In experiments on PbS (Fm-3m), the volume is 25.86 Å³/atom (120 K, diffraction). According to r2SCAN+rVV10, lead sulfide (space group P4/nmm) has an atomic volume of 25.9 Å^3/atom.
According to r2SCAN+rVV10, potassium metatitanate (space group Cmcm) has a magnetic moment per atom of 0.00 Bohr magnetons per atom.
At the r2SCAN+rVV10 level, ZrTiSe4 (space group P2/m) shows a ρ of 5.28 g/cm^3, a ΔE vs. competing phases of 20 meV atom⁻¹ and a cohesive energy of the solid of 5.03 eV/atom.
According to r2SCAN+rVV10, Cl₆WXe₂ (space group Fm3̄m) has a calculated band-gap energy of 2.02 eV.
According to r2SCAN, AsSeY (space group Pnma) has a ρ of 5.98 g/cm^3, a ΔE vs. competing phases of -35 meV atom⁻¹, a cohesive energy of the solid of 4.83 eV/atom and an electronic density of states at the Fermi level N(EF) of 0.00 per eV per atom.
According to HSE06, F₆Hg₂Sn (space group R3̄) has a calculated band-gap energy of 3.73 eV.
At the HSE06 level, sodium pyrosilicate (space group C2) shows a calculated band-gap energy of 5.20 eV.
At the r2SCAN level, BiKLa₄Se₈ (space group I4̄) shows a magnetic moment per atom of 0.00 Bohr magnetons per atom.
According to r2SCAN+rVV10, BrNbS (space group F4̄3m) (remark: the magnetic order is undecided) has a magnetic moment per atom of 0.00 Bohr magnetons per atom.
At the r2SCAN level, Li2Mn3CuP3 (space group Pmmn) shows a calculated minimum direct energy gap of 0.90 eV.
At the HSE06 level, AuBi₂NdO₄ (space group P4/mmm) (remark: 4f levels left out) shows a calculated band-gap energy of 1.22 eV.
According to r2SCAN, Tl2PdSe2 (space group Immm) has a ρ of 8.38 g/cm^3, a ΔE vs. competing phases of 13 meV atom⁻¹ and a cohesive energy of the solid of 3.10 eV/atom.